Calculated properties

Calculations on the neutral gold self-interstitial in Au5Cd8 in I-43m, cubic (26-site supercell) with r²SCAN yield a max. displacement of host atoms of 1.876 Å. Calculations on a germanium-on-arsenic substitution in GaAlAsSb in R3m, rhombohedral (1 in every 7, with +2% equibiaxial strain parallel to (0001) in the ordered crystal's frame) with PBEsol (remark: doubtful: it includes the strain energy of another functional's geometry) yield a substitutional energy of 1.2 eV. Calculations on a (11-20)-oriented surface of GaAlNP in P3m1, trigonal (t_film = 7.0 Å) with PBE (remark: doubtful: it includes the strain energy of another functional's geometry) yield an E_surf of 0.4 J/m^2. Calculations on HfZrTa2Te8 in P2/m with PBE+D3(BJ) yield a mean atomic volume of 27 Å³ per atom. Calculations on the (10-10) surface of MnNbC2 in P63/mmc (7.3 Å film) with PBEsol (remark: doubtful) yield a vacuum work function of 4.6 eV. Calculations on a free-standing 2D crystal of AsN in Cmc21, orthorhombic (2-layer-thick film) with HSE06@PBE yield a theoretical direct band gap of 2.653 eV. With WC, we obtain for the (100) surface of Cs4PF in Pmn21 (8.5 Å film) (remark: doubtful) a N(E) within ~0.2 eV of EF of 0.285 states/eV per atom. Calculations on a free-standing 2D crystal of BiSbSeTe2 in C2/m, monoclinic (1 layer thick) with PET-OMat-S+D3(BJ) (machine-learned potential) yield an energy of cleavage of 0.4 J/m^2. With PBE, we obtain for NaLiO in Pnma, orthorhombic a mean atomic volume of 10 Å³ per atom. In experiments on Cu2O (Pn-3m), the band gap is 2.0 eV (cuprite). Calculations on Cu2O in Pn-3m, cubic with HSEsol yield a theoretical direct band gap of 2.115 eV. Calculations on CaAlAs in P3m1, trigonal with LDA yield a N(E) within ~0.2 eV of EF of 0.106 states/eV per atom. With PBEsol, we obtain for a (010)-oriented surface of NaMnH4 in Cmmm, orthorhombic (t_film = 10.2 Å) a total magnetic moment per atom of 0.5 μB per atom. Measurements on SiO2 (amorphous) find a mean surface energy of 0.259 J/m² (296 K, heat of solution). With PBE, we obtain for a (010)-oriented surface of SiO2 in Pna21, orthorhombic (t_film = 10.6 Å) (remark: doubtful: it includes the strain energy of another functional's geometry) an E_surf of 1.9 J/m^2. With PBEsol, we obtain for Mn6InGaC2 in Fm-3m, cubic an a of 7.621 Å. In experiments on MgO2 (Pa-3), the optical gap is 4.41 eV (nanostructure, UV-Vis absorption). Calculations on a (11-20)-oriented surface of MgO2 in R-3m, rhombohedral (t_film = 4.8 Å) with PBEsol yield a theoretical direct band gap of 2.083 eV. With PBEsol, we obtain for Zr3CN in R3c, rhombohedral an a of 5.657 Å and a length of lattice vector c of 15.80 Å. Calculations on a neutral silicon vacancy defect (next to 4 Ge) in GeSi2C2Sn in P3m1, trigonal (vs. pure elements, 36 atoms/cell) with PBE yield an E_form of -1.0 eV. With PBE, we obtain for LiRhAl2 in Fm-3m, cubic a N(E) within ~0.2 eV of EF of 0.370 states/eV per atom and a Fermi velocity averaged over the Fermi surface of 8.178 10⁵ m/s. Calculations on MgCdZnTe3 in P63mc, hexagonal with PET-OMAD-S (machine-learned potential) yield a mean atomic volume of 32 Å³ per atom. With PBE+D3(BJ), we obtain for ordered TiS0.5Se1.5 in P3m1, trigonal an a of 3.446 Å and a length of lattice vector c of 11.59 Å. With PBE, we obtain for a neutral oxygen interstitial defect in TaC in I4/mmm, tetragonal (biaxially strained by -1.6% in the (001) plane, cell of 32 atoms) a N(E) within ~0.4 eV of EF of 0.295 states/eV per atom. With PBEsol+D3(BJ), we obtain for a (11-20)-oriented surface of alpha-alane (AlH3) (t_film = 11.2 Å) (remark: doubtful: it includes the strain energy of another functional's geometry) an E_surf of 0.9 J/m^2. With SevenNet-l3i5 (machine-learned potential), we obtain for a copper-on-nickel substitution (site 2 of 2) in MgNi4S8 in R-3m, rhombohedral (substitution level 1/8) a substitutional energy of 0.5 eV. Calculations on 211 MAX phase V2AlC with PET-OMAD-S (machine-learned potential) yield a mean atomic volume of 12 Å³ per atom. With HSE06, we obtain for a (010)-oriented surface of SnGeSi in Cm, monoclinic (H-terminated 8.4 Å slab) an electron affinity χ of 3.3 eV. With PBE, we obtain for a (11-20)-oriented surface of CuPt-ordered Ga0.5Al0.5As in R3m, rhombohedral (t_film = 8.1 Å) an E_surf of 0.6 J/m^2. Calculations on a (110)-oriented surface of Fe2CoNi2 in I4mm, tetragonal (t_film = 6.9 Å) with PBEsol yield a vacuum work function of 4.7 eV. With SevenNet-l3i5 (machine-learned potential), we obtain for a neutral niobium vacancy defect (next to 1 C and 5 N) in Nb4CN3 in Cm, monoclinic (vs. pure elements, 24 atoms/cell) an E_form of 3.5 eV. With PBE, we obtain for Ta2Nb3Mo in P-3m1, trigonal (remark: doubtful: it includes the strain energy of another functional's geometry) an alloy formation enthalpy from the Pm-3m parent compounds TaNb and NbMo of 4.033 meV atom⁻¹. When GeSe (Pnma) is measured, the electron affinity is 4.27 eV (ionisation energy less the band gap). Calculations on a free-standing 2D crystal of orthorhombic GeSe (2-layer-thick film) with LDA yield an electron affinity χ of 3.7 eV. Calculations on a (100)-oriented film of ordered Zr0.5Ti0.5O2 (ca. 10 Å thick, outermost oxygen exchanged for sulfur) with PBE yield an electron affinity χ of 5.0 eV. With PBEsol, we obtain for TaTiC2 in P4/mmm, tetragonal a ΔEf of -0.9 eV/atom.